Calculated properties

With PBEsol, we obtain for diamond-cubic Ge (P = 1 GPa) a unit cell dimension a of 5.644 Å, a D_calc of 5.366 g cm⁻³, a mean distance to the closest neighbouring atom of 2.444 Å, a shortest Ge–X distance (X in the first shell) of 2.444 Å, a longest Ge bond length in the first coordination shell of 2.444 Å and a volume change of -1.432 %. In experiments on Ge (Fd-3m) at ambient pressure, a = 5.65 Å (experimental reference value). In experiments on Ge (diamond, Fd-3m) at ambient pressure, the density is 5.32 g/cm³ (298 K). Calculations on ZrSiC2 (#156) (biaxial ε_∥ = -4.5%, (0001) plane) with r2SCAN yield a unit cell dimension a of 3.226 Å, a cell length c of 5.623 Å, a D_calc of 4.696 g cm⁻³, a mean distance to the closest neighbouring atom of 1.938 Å, a shortest Si–X distance (X in the first shell) of 1.866 Å and a longest Si bond length in the first coordination shell of 1.940 Å. With PBEsol, we obtain for rock-salt NaF (Fm-3m) (at 4.5 GPa) a unit cell dimension a of 4.513 Å, a D_calc of 3.035 g cm⁻³, a mean distance to the closest neighbouring atom of 2.256 Å, a shortest Na–X distance (X in the first shell) of 2.256 Å, a longest Na bond length in the first coordination shell of 2.256 Å and a volume change of -7.301 %. Measurements on NaF (Fm-3m) at ambient pressure find a = 4.63 Å (298 K) and a density of 2.79 g/cm³ (293 K). Calculations on beta-Sn (#141) (biaxial ε_∥ = +1.5%, (001) plane) with PBEsol yield a unit cell dimension a of 5.912 Å, a cell length c of 3.135 Å, a D_calc of 7.195 g cm⁻³, a mean distance to the closest neighbouring atom of 3.058 Å, a shortest Sn–X distance (X in the first shell) of 3.058 Å and a longest Sn bond length in the first coordination shell of 3.135 Å. Experimentally, unstrained Sn (A5, I41/amd) has a density of 7.3 g/cm³ (298 K). Experimentally, unstrained Sn (β, I41/amd) has a = 5.831, c = 3.182 Å. Calculations on YNaS2 (#166) with PBEsol yield a unit cell dimension a of 3.935 Å, a cell length c of 19.77 Å, a D_calc of 3.308 g cm⁻³ and a mean distance to the closest neighbouring atom of 2.765 Å. When it is measured, a = 3.96 Å (X-ray diffraction). With PBEsol, we obtain for calcite CaCO3 (+3% strain applied along the [0001] axis) a unit cell dimension a of 4.967 Å, a cell length c of 17.36 Å, a D_calc of 2.688 g cm⁻³, a mean distance to the closest neighbouring atom of 1.508 Å, a shortest O–X distance (X in the first shell) of 1.295 Å and a longest O bond length in the first coordination shell of 1.295 Å. Measurements on unstrained CaCO3 (trigonal (marble), R-3c) find a density of 2.71 g/cm³. Measurements on unstrained CaCO3 (trigonal, R-3c) find a = 4.99, c = 17.002 Å. With PBEsol, we obtain for B1 KBr a unit cell dimension a of 6.556 Å, a D_calc of 2.805 g cm⁻³, a mean distance to the closest neighbouring atom of 3.278 Å, a shortest K–X distance (X in the first shell) of 3.278 Å and a longest K bond length in the first coordination shell of 3.278 Å. Experimentally, it has a = 6.597 Å (rock salt) and a density of 2.75 g/cm³ (cubic, specific gravity). With PBEsol, we obtain for AlBAs2 (#115) (biaxial ε_∥ = +1%, (001) plane) a unit cell dimension a of 3.678 Å, a cell length c of 5.379 Å, a D_calc of 4.282 g cm⁻³, a mean distance to the closest neighbouring atom of 2.223 Å, a shortest Al–X distance (X in the first shell) of 2.407 Å and a longest Al bond length in the first coordination shell of 2.407 Å.